Computed values

According to r2SCAN meta-GGA, CuAu-ordered CuAlS2 (at 3 GPa) has a V/N of 17.7 Å3/atom. Measurements on CuAlS2 (I-42d) at ambient pressure find a volume of 18.57 Å³/atom (diffraction).

According to rVV10, AlCoRhNi (Pmmm, no. 47) has a V/N of 12.6 Å3/atom.

At the MS-PBEl level, Sr2MgAlIn2 (Cm, no. 8) (+1.5% uniaxial strain along [010]) shows a V/N of 29.7 Å3/atom.

At the MACE-MPA-0 (machine-learned potential) level, PdNi2InSb (P3m1, no. 156) shows a V/N of 16.8 Å3/atom.

According to WC, LaPtCu2 (R3m, no. 160) has a V/N of 18.8 Å3/atom.

At the r2SCAN+D3(BJ) level, La2InSbTe6 (Cm, no. 8) shows a V/N of 36.9 Å3/atom.

According to r2SCAN-L, Li2MgH4 (I4/mmm, no. 139) has a V/N of 10.1 Å3/atom.

At the SCAN+rVV10 level, WTiSi3C5 (P3m1, no. 156) (-0.8% uniaxial strain along [11-20]) shows a V/N of 11.3 Å3/atom.

At the DFT (PBEsol) level, ScAgSe2 (P3m1, no. 156) shows a V/N of 22.9 Å3/atom.

At the DFT-LDA level, RuO2 (P42/mnm) (-2.25% biaxial strain in the (001) plane) shows a V/N of 9.8 Å3/atom. In experiments on unstrained RuO2 (P42/mnm), the volume is 10.45 Å³/atom (diffraction).

At the HSE06+D3(BJ) level, ordered InAl0.5Ga0.5O3 (Cm, no. 8) shows a V/N of 12.0 Å3/atom.

At the HSE06 hybrid DFT level, cubic perovskite SrFeO3 (Pm-3m) shows a V/N of 11.3 Å3/atom.

At the PET-OMAD-S (machine-learned potential) level, TiIrRhIn (I-4m2) (-0.5% biaxial strain in the (001) plane) shows a V/N of 15.3 Å3/atom.

According to vdW-DF3-opt2, BeZn3SeTe2S (Pmm2, no. 25) has a V/N of 23.2 Å3/atom.

At the Buckingham (force field) level, TiO2(B) (+1% uniaxial strain along [010]) shows a V/N of 12.0 Å3/atom. Experimentally, unstrained TiO2 (P42/mnm) has a volume of 10.41 Å³/atom (diffraction).

At the PET-MAD-S 1.6 (machine-learned potential) level, Zn2Pb2AsP2Sb (C2) shows a V/N of 26.6 Å3/atom.

According to PET-OMAD-S (machine-learned potential), ordered In0.25Ga0.5Al0.25P (I-4, no. 82) has a V/N of 21.4 Å3/atom.

At the MACE-MPA-0 (machine-learned potential) level, K3La3S3Te2Se (Cm, no. 8) shows a V/N of 33.5 Å3/atom.

At the MS-PBEl level, Ni2Ge (P63/mmc) (-2% biaxial strain in the (0001) plane) shows a V/N of 11.2 Å3/atom.

At the DFT-LDA level, CaSrSb (I4/mmm, no. 139) shows a V/N of 31.6 Å3/atom.

According to DFT-LDA, La2CoSn (R3m) (+1.6% biaxial strain in the (11-20) plane) has a V/N of 24.8 Å3/atom.

According to HSE06 hybrid DFT, CsKRb2Mg4P4 (I4mm) has a V/N of 27.1 Å3/atom.

According to DFT (PBEsol), HfSc5Ru4Ga2 (I4/mmm, no. 139) has a V/N of 16.7 Å3/atom.

According to PET-OMat-S (machine-learned potential), Hf2Sn (Cmmm, no. 65) (+1% biaxial strain in the (100) plane) has a V/N of 21.9 Å3/atom.

At the HSE06+D3 level, 2H-SnS2 (P-3m1) (+0.8% biaxial strain in the (10-10) plane) shows a V/N of 23.7 Å3/atom.

According to AM05, Ni2Au (Fd-3m, no. 227) has a V/N of 12.4 Å3/atom.

According to HSE06 hybrid DFT, L12 Pt3Ga has a V/N of 14.8 Å3/atom. Measurements on Pt3Ga (P4/mbm) find a volume of 14.76 Å³/atom (diffraction).

At the r2SCAN+D3(BJ) level, SiN2 (Pa-3, no. 205) (+2% uniaxial strain along [111]) shows a V/N of 7.4 Å3/atom.

At the OFR2 level, ordered BaS0.5Se0.5 (R3m, no. 160) shows a V/N of 33.4 Å3/atom.

At the DFT-LDA level, ordered Rb0.5Na0.5ZnP (P-3m1, no. 164) shows a V/N of 21.4 Å3/atom.

At the PET-OMat-S (machine-learned potential) level, FeIr3 (P4/mmm, no. 123) (+1.2% biaxial strain in the (110) plane) shows a V/N of 14.2 Å3/atom.

According to optB86b-vdW, HfSn2S6 (R-3, no. 148) has a V/N of 23.0 Å3/atom.